Calculated properties

Formula; Symmetry; Case; Functional; Remark; Volume per atom [Å³/atom]; lab value
AgAu5In4Sb4 (silver gold indium antimonide); P-1; P = 3 GPa; PET-MAD-S 1.6 (machine-learned potential); -; 23.1; -
CoPd2PtS6 (cobalt palladium platinum sulfide); R-3; -; HSE; -; 17.1; -
intermetallic Mo3Co4Sn2; P-3m1; -; r²SCAN; -; 14.4; -
MoPt4Ni3; I4/mmm; at 6 GPa; PET-OMat-S (machine-learned potential); -; 13.5; -
intermetallic CoAg2Cu2; I4/mmm; ε_biax = -1% in the (001) plane; PET-OMat-S (machine-learned potential); -; 14.0; -
S5 Te1 Zn6; C2; -; r²SCAN; -; 20.9; -
BaCuSb (barium copper antimonide); P63/mmc; ε_biax = +1.5% in the (10-10) plane; MS1; -; 29.7; -
α-carbon tetrafluoride; C2/c; P = 8 GPa; rVV10; doubtful: two programs disagree under rVV10; 9.3; CF4 (C2/c) at ambient pressure: volume 13.32 Å³/atom (diffraction)
CdZnTe2 (cadmium zinc telluride); P4/mmm; -; GGA-PBEsol; -; 25.1; -
intermetallic Pd2Pt7AuAg; Cm; ε_biax = +1% in the (010) plane; GGA-PBEsol; -; 15.3; -
Cu1 S2 Sc5 Se6; R3m; ε_biax = -0.5% in the (0001) plane; CHGNet 0.3.0+D3(BJ) (machine-learned potential); -; 22.5; -
lithium disulfide; I4/mmm; -; PET-OMat-S (machine-learned potential); -; 20.9; -
intermetallic Nb3VAu2; P-1; -; r²SCAN+rVV10; -; 16.7; -
LaTa2Si2C; P4/mmm; -; r²SCAN; -; 17.6; -
C6H6BrN; P21/m; P = 1.5 GPa; rVV10; -; 10.0; C6H6BrN (P21/m) at ambient pressure: volume 11.43 Å³/atom (120 K, diffraction)
Hf6 N1 O1; R-3; -; GGA-PBEsol; -; 16.9; -